Calculated properties

* tetragonal SrNa2SiS4 (space group P-42_1m, #113): PBEsol volume 27.2 Å³/atom
* monoclinic Ge2SiN4 (space group Pm, #6), +2% [010] uniaxial strain: PET-OMAD-S+D3(BJ) (machine-learned potential) volume 11.7 Å³/atom
* trigonal Ta2Mo intermetallic (space group P-3m1, #164): PBEsol volume 16.8 Å³/atom
* hexagonal Ca2H3NO6 (space group P-62m, #189): r²SCAN+D3(BJ)-ATM volume 9.5 Å³/atom
* rhombohedral gallium aluminum oxide (GaAlO3) (space group R3m, #160), under biaxial strain of -2% in the (0001) plane: PBEsol volume 9.4 Å³/atom
* rhombohedral tantalum vanadium molybdenum selenide (TaV2MoSe6) (space group R3, #146), under biaxial strain of +0.75% in the (0001) plane: PBE (remark: doubtful) volume 20.5 Å³/atom
* rhombohedral MnCoNi6 intermetallic (space group R-3m, #166): PBEsol volume 10.7 Å³/atom
* B20 PtAl (space group P2_13, #198): PBEsol volume 14.4 Å³/atom
* trigonal sodium lithium selenide (NaLiSe2) (space group P3m1, #156): LDA volume 20.9 Å³/atom
* trigonal SiGe15 (space group P3m1, #156), under biaxial strain of +1% in the (0001) plane: Tersoff (force field) volume 22.8 Å³/atom
* Cd5S3Se2 (space group R3m), +1% biaxial strain in the (0001) plane: Stillinger-Weber (force field) volume 26.3 Å³/atom
* trigonal lanthanum scandium aluminum oxide (La2ScAl3O9) (space group P-3m1, #164): r²SCAN volume 10.4 Å³/atom
* monoclinic Zn6Cd2S7Se (space group Cm, #8): PBEsol+D3(BJ) volume 20.7 Å³/atom
* cubic Cd4SeS3 (space group Pm-3m, #221): PBE volume 21.6 Å³/atom
* orthorhombic HfGeO4 (hafnium germanate) (space group Pmn2_1, #31), at a pressure of 20 GPa: PET-OMat-S (machine-learned potential) volume 10.4 Å³/atom; vs observed: HfGeO4 (I41/a) at ambient pressure: volume = 10.34 Å³/atom (diffraction)
* trigonal ZrSi2C3 (space group P3m1, #156): PET-MAD-S 1.6 (machine-learned potential) volume 12.3 Å³/atom